- radium gold indium oxide Ra2AuInO4 (#123), -0.75% biaxial strain in the (110) plane: PET-MAD-S 1.6 (machine-learned potential) mean atomic volume 19.1 Å^3/atom
- In4NP2As (#115): PBEsol mean atomic volume 23.1 Å^3/atom
- platinum digermanide (PtGe2) (#225): rev-vdW-DF2 mean atomic volume 18.9 Å^3/atom; vs measured: PtGe2 (Pnnm): volume 17.39 Å³/atom (diffraction)
- scandium aluminum germanide ScAlGe (#139): LDA mean atomic volume 16.9 Å^3/atom